Computed values

Calculations on ordered ZnS<sub>0.8</sub>Te<sub>0.2</sub> (No. 119) with DFT-PBEsol yield an atomic volume of 20.8 Å³ per atom. With DFT (r2SCAN), we obtain for the Li-Pt compound Li<sub>2</sub>Pt (No. 191) a K<sub>0</sub> of 69 GPa. Calculations on MoVSe4 (P-6m2) with DFT (LDA) yield a magnetic moment per atom of 0.13 μB/atom. Calculations on ordered Ga<sub>0.75</sub>Al<sub>0.25</sub>P (No. 156) with GFN1-xTB (tight binding) yield an atomic volume of 22.2 Å³ per atom. Calculations on the Nb-Al compound NbAl (No. 65) with DFT (r2SCAN) (remark: doubtful) yield a Fermi-surface average of v<sub>F</sub> of 6.010 10⁵ m/s. Calculations on the tantalum tungsten carbide Ta<sub>3</sub>WC<sub>4</sub> (No. 221) with r²SCAN+D3(BJ)+SOC yield a ν (Hill average) of 0.223, a longitudinal sound velocity v<sub>l</sub> (polycrystalline) of 6.758 km/s, a v<sub>t</sub> (polycrystal) of 4.033 km/s and a θ<sub>D</sub> from the mean sound velocity of 601.2 K. With DFT-PBEsol, we obtain for Cd1 Ga2 S2 Se2 (No. 5) an atomic volume of 23.7 Å³ per atom. With PBE+D3, we obtain for In2GaAs3 (I-4m2) (-3% biaxial strain in the (001) plane) an atomic volume of 26.6 Å³ per atom. Calculations on Bi2 O8 Sb1 V1 (No. 82) with DFT-PBE yield a D<sub>calc</sub> of 7.280 g/cm3, a mean distance to the closest neighbouring atom of 1.930 Å, an a-axis length of 5.296 Å, a lattice parameter c of 11.69 Å and an avg. NN distance at the Sb site (4 neighbors) of 1.917 Å. Calculations on H1 Hg2 P1 (No. 160) with DFT-PBEsol yield an atomic volume of 19.9 Å³ per atom. Calculations on the tantalum molybdenum nitride TaMoN<sub>2</sub> (No. 44) with vdW-DF-cx yield a DOS within ~0.2 eV of E<sub>F</sub> of 0.348 states/eV per atom and a Fermi-surface average of v<sub>F</sub> of 5.013 10⁵ m/s. Experimentally, BN (hexagonal (layered), P63/mmc) has a smallest direct gap of 6.42 eV (film, 300 K, photocurrent excitation spectroscopy). With DFT-PBEsol, we obtain for w-BN (P63mc) a computed lowest direct band-gap energy E<sub>dir</sub> of 8.261 eV. Calculations on the copper cobalt manganese germanide CuCo<sub>2</sub>MnGe<sub>2</sub> (No. 164) (under +6.75% shear between [1-100] and [0001]) with DFT-PBEsol yield a magnetic moment per atom of 0.59 μB/atom. Measurements on Te (P3121) find a highest zone-centre phonon of 140 cm⁻¹ (trigonal, 300 K, Raman scattering). Calculations on trigonal tellurium (No. 152) with PBE+D3(BJ) (remark: without LO-TO splitting) yield a maximum zone-center phonon frequency (no LO-TO splitting) of 127 1/cm. Measurements on Hg6Si2O7 (C2/m) find a = 11.725, b = 7.698, c = 5.967 Å (Guinier X-ray powder diffraction, on the paper's own axes). Measurements on unstrained Hg6Si2O7 (edgarbaileyite, C2/m) find a density of 9.13 g/cm³ (X-ray density). Calculations on Hg6Si2O7 (C2/m) (-0.5% uniaxial strain along [010]) with DFT-PBEsol yield an a-axis length of 11.79 Å, a unit-cell parameter b of 7.580 Å, a lattice parameter c of 6.064 Å, a D<sub>calc</sub> of 9.021 g/cm3, a mean distance to the closest neighbouring atom of 1.838 Å and a minimum first-shell distance around Si of 1.624 Å. With DFT (r2SCAN), we obtain for ordered PbTi<sub>0.5</sub>Zr<sub>0.5</sub>O<sub>3</sub> (No. 123) a formation energy of -2.62 eV atom⁻¹. Calculations on the barium titanium tin oxide Ba<sub>2</sub>TiSnO<sub>6</sub> (No. 123) with DFT-PBE yield an atomic volume of 13.8 Å³ per atom. As measured, ZrCl4 (P2/c) has a volume of 27.82 Å³/atom (diffraction). Calculations on zirconium chloride (No. 15) with optB88-vdW yield an atomic volume of 26.8 Å³ per atom. With GFN1-xTB (tight binding), we obtain for 4H-carborundum (-0.5% strain applied along the [0001] axis) a strain energy of 0.384 meV per atom and an applied uniaxial stress (σ > 0 for tension) of -2.170 GPa. Calculations on the titanium cobalt palladium germanide Ti<sub>3</sub>CoPd<sub>2</sub>Ge<sub>3</sub> (No. 38) (+1% strain applied along the [100] axis) with DFT-PBE yield an atomic volume of 15.2 Å³ per atom. Calculations on Ag3Bi2 (P-3m1) with PET-OMAD-S (machine-learned potential) yield a lowest zone-center optical phonon frequency (negative if imaginary) of 56.01 1/cm. In experiments on CuI (F-43m), the band gap is 3.0 eV (approximate). With PBE0, we obtain for wurtzite copper monoiodide (No. 186) a computed lowest direct band-gap energy E<sub>dir</sub> of 2.725 eV. Calculations on the vanadium hafnium tantalum carbide V<sub>2</sub>HfTa<sub>2</sub>C<sub>5</sub> (No. 71) (under biaxial strain of +1.6% in the (010) plane) with AM05 (remark: doubtful: the k-mesh, or the interpolation on it, may be too coarse) yield a DOS within ~0.2 eV of E<sub>F</sub> of 0.390 states/eV per atom. Calculations on Cd3CuO4 (C2/m) with hybrid DFT (HSE06) yield a maximum atom-resolved spin moment of 0.755 μB.